Computed values

In experiments on LaVO4 (P21/c), the highest zone-centre phonon is 874.1 cm⁻¹ (monoclinic monazite, powder, 300 K, Raman spectroscopy). vdW-DF-cx predicts that monoclinic LaVO<sub>4</sub> (lanthanum orthovanadate) [P2<sub>1</sub>/c] (remark: without LO-TO splitting) has a maximum zone-center phonon frequency (no LO-TO splitting) of 881 cm^-1.
Measurements on K3SbS4 (Cmc21) find a highest zone-centre phonon of 390 cm⁻¹ (powder, Raman). r2SCAN+rVV10 predicts that orthorhombic potassium tetrathioantimonate (remark: without LO-TO splitting) has a maximum zone-center phonon frequency (no LO-TO splitting) of 377 cm^-1.
Measurements on CaS (Fm-3m) find a highest zone-centre phonon of 232 cm⁻¹ (infrared spectroscopy). SCAN predicts that B1 calcium monosulfide (remark: without LO-TO splitting) has a maximum zone-center phonon frequency (no LO-TO splitting) of 230 cm^-1.
MS2 gives Ti<sub>2</sub>AlC MAX phase [P6<sub>3</sub>/mmc] (remark: without LO-TO splitting) a maximum zone-center phonon frequency (no LO-TO splitting) of 660 cm^-1.
Experiment gives YTiO3 (Pnma) a highest zone-centre phonon of 650 cm⁻¹ (single crystal, 80 K, polarized Raman scattering). PBEsol, harmonic, on the crystal relaxed again in that predicts that GdFeO3-type YTiO<sub>3</sub> (remark: without LO-TO splitting) has a maximum zone-center phonon frequency (no LO-TO splitting) of 540 cm^-1.
Experimentally, BP (F-43m) has a highest zone-centre phonon of 794 cm⁻¹ (zinc blende, 300 K, Raman scattering). HSEsol predicts that zinc-blende boron monophosphide (remark: without LO-TO splitting) has a maximum zone-center phonon frequency (no LO-TO splitting) of 850 cm^-1.
revPBE gives monoclinic Na<sub>2</sub>Ti<sub>3</sub>O<sub>7</sub> (disodium trititanate) [P2<sub>1</sub>/m] (remark: without LO-TO splitting) a maximum zone-center phonon frequency (no LO-TO splitting) of 856 cm^-1.
As measured, TiO2 (I41/amd) has a highest zone-centre phonon of 639 cm⁻¹ (anatase, powder, Raman). vdW-DF2 gives anatase TiO2 [I41/amd] (remark: without LO-TO splitting) a maximum zone-center phonon frequency (no LO-TO splitting) of 594 cm^-1.
Measurements on Ba2MgWO6 (Fm-3m) find a highest zone-centre phonon of 817 cm⁻¹ (ordered perovskite, nu1 mode of WO6 octahedron, Raman). HSE06+D3 predicts that double perovskite barium magnesium tungstate [Fm-3m] (remark: without LO-TO splitting) has a maximum zone-center phonon frequency (no LO-TO splitting) of 855 cm^-1.
In experiments on CoSb3 (Im-3), the highest zone-centre phonon is 275 cm⁻¹ (infrared reflectivity). optB86b-vdW predicts that CoSb3 [Im-3] (remark: without LO-TO splitting) has a maximum zone-center phonon frequency (no LO-TO splitting) of 265 cm^-1.
As measured, CaF2 (Fm-3m) has a highest zone-centre phonon of 323 cm⁻¹ (fluorite, single crystal, 300 K, Raman spectroscopy). vdW-DF-cx gives cubic calcium difluoride (remark: without LO-TO splitting) a maximum zone-center phonon frequency (no LO-TO splitting) of 321 cm^-1.
In experiments on Cs2AgBiBr6 (Fm-3m), the highest zone-centre phonon is 175 cm⁻¹ (single crystal, Raman spectroscopy at 532 nm). BLYP gives cubic Cs<sub>2</sub>AgBiBr<sub>6</sub> (caesium silver bismuth bromide) [Fm-3m] (remark: without LO-TO splitting) a maximum zone-center phonon frequency (no LO-TO splitting) of 149 cm^-1.